Calculated properties

Formula	Space group	Case	experimental value	Functional	Remark	Result
trigonal MoCl6	P-31m, #162	1 GPa	-	LDA	-	frequency of the lowest Γ-point optical mode (negative values denote imaginary frequencies) 89.41 1/cm
chalcostibite copper antimony disulphide	-	uniaxial [100] strain of +3.6%, laterally clamped	-	r2SCAN	-	elastic strain energy 8.810 meV atom⁻¹; uniaxial stress σ (positive in tension) 3.614 GPa
KTlSSe	I212121	-	-	PBEsol	without LO-TO splitting	highest Γ-point phonon frequency 288 1/cm
L12 Mn3Ge	Pm-3m	+2% biaxial strain in the (001) plane	-	PET-OMat-S (machine-learned potential)	-	frequency of the lowest Γ-point optical mode (negative values denote imaginary frequencies) 184.9 1/cm
tetragonal Ba2TlO3Br	P4/nmm, #129	-	-	r2SCAN+D3(BJ)	-	frequency of the lowest Γ-point optical mode (negative values denote imaginary frequencies) -29.81 1/cm; mean high-frequency relative permittivity 4.708; static refractive index n(0) averaged over directions 2.170
hexagonal CaPt3Al2	P6/mmm, #191	-	-	HSE06	-	calculated band gap 0.00 eV
tetragonal CsAgC2	P4/mmm, #123	-	-	r2SCAN	-	calculated minimum direct band gap 2.611 eV
trigonal Al2PSb	P3m1, #156	1 GPa	-	PBEsol	-	volume 24.1 Å^3/atom
monoclinic MoWS6	C2/m, #12	-	-	HSE06	-	S-wave velocity of the polycrystalline material 3.317 km/s; Debye temperature derived from elastic moduli 410.2 K
Ti2TaMo2	R-3m	-	-	HSE06	doubtful: it includes the strain energy of another functional's geometry	ΔEf -0.13 eV/atom
tetragonal LaHfCu2	P4/mmm, #123	lattice fixed to that of LaHfRh2	-	HISS	-	frequency of the lowest Γ-point optical mode (negative values denote imaginary frequencies) 70.08 1/cm
Ba2Ga3Si	P6/mmm	-2% biaxial strain in the (11-20) plane	-	PBEsol	-	frequency of the lowest Γ-point optical mode (negative values denote imaginary frequencies) 62.16 1/cm
tetragonal SrMg2P2	I4/mmm, #139	-	-	SOGGA11	-	effective mass of electrons 0.31 mₑ
orthorhombic SnTi3C2Ge2	Pmm2, #25	-	-	PBEsol	-	electronic DOS in a window of about ±0.2 eV centered on the Fermi energy 0.746 states/eV per atom
rhombohedral LaAsO3	R3m, #160	-	-	SevenNet-0+D3(BJ) (machine-learned potential)	-	Voigt–Reuss–Hill shear modulus 11.74 GPa; isotropic Young's modulus in the Voigt–Reuss–Hill (VRH) scheme 32.49 GPa; elastic modulus C11 100.0 GPa; elastic modulus C12 72.74 GPa; elastic modulus C13 36.79 GPa; elastic modulus C33 34.55 GPa
monoclinic Te3SeO8	C2, #5	-	-	r2SCAN	-	directionally averaged hole effective mass (harmonic mean) 2.425 mₑ; highest zone-center phonon frequency of the computed cell 815.5 1/cm
orthorhombic Zn2GaNO2	Cmc2_1, #36	-	-	r2SCAN	-	unit-cell parameter a 9.606 angstrom; length of lattice vector b 5.590 angstrom; cell parameter along the c axis 5.230 angstrom; density ρ 5.830 g/cm³; average nearest-neighbor distance 1.919 angstrom
HfPt2Ga	P63/mmc	on the lattice of TiPt2Ga	-	PBEsol	-	calculated band gap 0.00 eV
monoclinic BaN3Cl	P2_1/m, #11	-	-	B3LYP+SOC	-	volume 20.5 Å^3/atom
MoSi2-type Ti2Pd	-	-	volume 16.00 Å³/atom (diffraction)	r2SCAN	-	volume 16.0 Å^3/atom
KAu2SbSe4	I-42m	-	-	HSE06	-	electronic DOS in a window of about ±0.2 eV centered on the Fermi energy 0.424 states/eV per atom
tetragonal CaIrMnSi2	I-4m2, #119	-	-	PET-OMat-S (machine-learned potential)	-	frequency of the lowest Γ-point optical mode (negative values denote imaginary frequencies) 153.1 1/cm
tetragonal HfPt2Au	I4/mmm, #139	(001) plane strained biaxially by +1%, remaining dimensions unchanged	-	HSE06	without LO-TO splitting	highest Γ-point phonon frequency 143 1/cm
orthorhombic Ta3Rh5	Cmmm, #65	-	-	PBEsol	-	electronic DOS in a window of about ±0.2 eV centered on the Fermi energy 0.828 states/eV per atom; Voigt–Reuss–Hill shear modulus 101.9 GPa; isotropic Young's modulus in the Voigt–Reuss–Hill (VRH) scheme 270.8 GPa; Hill-averaged Poisson ratio 0.329; vL (polycrystal) 5.217 km/s; S-wave velocity of the polycrystalline material 2.635 km/s
triclinic phosphorus(III) chloride	P-1, #2	-	-	PET-OMAD-S+D3(BJ) (machine-learned potential)	-	ΔEf -0.77 eV/atom
rhombohedral Hf3CN	R3m, #160	-	-	PBEsol	doubtful: the average over energy may be far from the value at the Fermi level itself, and can even change the other way	electronic DOS in a window of about ±0.2 eV centered on the Fermi energy 0.624 states/eV per atom
MgCdO2	R3m	-	-	PET-OMat-S (machine-learned potential)	-	elastic modulus C44 26.12 GPa; Hill-averaged Poisson ratio 0.352; vL (polycrystal) 5.408 km/s; S-wave velocity of the polycrystalline material 2.586 km/s; Debye temperature derived from elastic moduli 354.7 K
InSb3SeTe5	Pm	-	-	r2SCAN+D3(BJ)	doubtful: the gap is so narrow that the bands may be crossed or inverted	calculated band gap 0.11 eV
Ge2Sn4Se5Te	P3m1	-	-	HSE12	-	calculated band gap 0.60 eV
rhombohedral ScSbNi2O6	R3, #146	(11-20) in-plane biaxial strain of -1%	unstrained ScSbNi2O6 (trigonal corundum-related Ni3TeO6 type, R3): ordered moment 1.87 μB (for Ni, 1.7 K, neutron powder diffraction)	r2SCAN	not the ground state	max. atomic spin moment ms 1.674 Bohr magnetons; elastic strain energy 2.143 meV atom⁻¹; average in-plane stress (tensile positive) -3.212 GPa
cubic Ge6SiO8	F-43m, #216	-	-	MACE-MPA-0 (machine-learned potential)	-	Voigt–Reuss–Hill shear modulus 21.54 GPa; isotropic Young's modulus in the Voigt–Reuss–Hill (VRH) scheme 56.42 GPa; elastic modulus C11 66.62 GPa; elastic modulus C12 40.81 GPa; elastic modulus C44 30.36 GPa; Hill-averaged Poisson ratio 0.310
monoclinic Sr2Sn4Sb3As	Cm, #8	-	-	r2SCAN	doubtful: the gap is so narrow that the bands may be inverted	effective mass of electrons 0.20 mₑ